With HSE06@PBE, we obtain for YBiIn2O6 (P-3m1) (+1.5% biaxial strain in the (0001) plane) a calculated electronic band gap of 2.38 eV.

With PBE0@PBE, we obtain for molybdenum sulfoselenide (P-3m1, trigonal) a calculated electronic band gap of 1.75 eV. As measured, MoSeS (P3m1) has a band gap of 1.96 eV (film, 1 layer, 13 K, scanning tunnelling spectroscopy).

With PBEsol, we obtain for monoclinic tungstia (P2<sub>1</sub>/c, monoclinic) (uniaxial strain ∥ [010]: +2%, transverse dimensions constant) a calculated electronic band gap of 1.39 eV. Measurements on unstrained WO3 (monoclinic, P21/c) find a band gap of 2.61 eV (powder, UV-vis diffuse reflectance).

Calculations on ordered CsNbI<sub>1.5</sub>Br<sub>1.5</sub> (Amm2, orthorhombic) (+0.5% equibiaxial strain in (001)) with r2SCAN yield a calculated electronic band gap of 0.88 eV.

Calculations on ordered GeS<sub>0.5</sub>Te<sub>0.5</sub> (Cm, monoclinic) (-1.5% equibiaxial strain in (100)) with GW (G0W0 from PBE) yield a calculated electronic band gap of 0.39 eV.

Calculations on ordered Mg<sub>0.25</sub>Cd<sub>0.75</sub>S (Amm2, orthorhombic) (-4.5% uniaxial deformation along [001]) with HSEsol yield a calculated electronic band gap of 2.31 eV.

With PBE, we obtain for ordered PbS<sub>0.5</sub>Se<sub>0.5</sub> (R-3m, rhombohedral) a calculated electronic band gap of 0.27 eV. Experimentally, PbS0.5Se0.5 (alloy, Fm-3m) has a band gap of 0.33 eV (300 K).

With GLLB-SC, we obtain for a free-standing 2D crystal of ordered W<sub>0.5</sub>Mo<sub>0.5</sub>S<sub>2</sub> (fixed WMoSe<sub>4</sub> cell) a calculated electronic band gap of 1.41 eV.

Calculations on La1 O6 Sc2 Y1 (P4/mmm, tetragonal) with HSE06 yield a calculated electronic band gap of 3.95 eV.

With rev-vdW-DF2, we obtain for Re1 Te4 Ti1 (P-6m2, hexagonal) (at 4 GPa) a calculated electronic band gap of 0.00 eV.

Calculations on rock-salt zirconium(III) nitride (+2% equibiaxial strain in (001)) with PBEsol yield a calculated electronic band gap of 0.00 eV. As measured, unstrained ZrN (Fm-3m) has a band gap of 0 eV (a metal, no gap).

Calculations on C6 Hf1 Nb1 W4 (P3m1, trigonal) (fixed HfTa<sub>4</sub>NbC<sub>6</sub> cell) with optB88-vdW yield a calculated electronic band gap of 0.00 eV.